Task: estimate the PBEsol result for In4AuPd5 (Immm, no. 71).
Answer: density of states within about 0.2 eV of the Fermi level 0.350 states/eV per atom

Task: estimate the PET-OMat-S (machine-learned potential) result for NiVLa2O6 (R-3, no. 148) (remark: not the ground state; without LO-TO splitting).
Answer: highest zone-center phonon frequency 660 cm⁻¹

Task: estimate the PBEsol result for InCu5F8 (R-3m, no. 166).
Answer: volume 13.0 Å³ per atom

Task: estimate the r2SCAN result for Li3Ge (Fm-3m, no. 225).
Answer: volume 14.9 Å³ per atom

Q: What does DD-PBE0 give for Cd2PbSTe2 (Imm2, no. 44) (under biaxial strain of +0.5% in the (001) plane)?
A: The calculated band gap is 1.62 eV.

Task: estimate the PBEsol result for V7NbB8 (C2, no. 5) (under biaxial strain of +1% in the (001) plane).
Answer: volume 9.3 Å³ per atom

Q: What does PBEsol give for Al2Ni3PtHf2 (P3m1, no. 156)?
A: The density of states within about 0.2 eV of the Fermi level is 0.591 states/eV per atom.

Task: estimate the PET-OMat-S (machine-learned potential) result for Heusler Pd2MnSb (Fm-3m, no. 225).
Answer: formation energy -0.33 eV per atom

Q: What does HSE06+D3(BJ) give for ZrHfI4Cl2 (C2, no. 5) (under biaxial strain of +2% in the (001) plane)?
A: The calculated band gap is 0.59 eV.

Q: What does AM05 give for NbZrCN (Pmma, no. 51)?
A: The density of states within about 0.2 eV of the Fermi level is 0.241 states/eV per atom.

Q: What does HSE06 give for ZnAg4Hf (F-43m, no. 216)?
A: The calculated band gap is 0.00 eV.

Task: estimate the LDA result for ε-Fe3N.
Answer: density of states within about 0.2 eV of the Fermi level 1.022 states/eV per atom, spin polarisation near the Fermi level -27.13 % and largest spin moment on one atom 1.625 μB
In experiments on Fe3N (P6322), the ordered moment is 2 μB (powder, for Fe, SQUID magnetometry).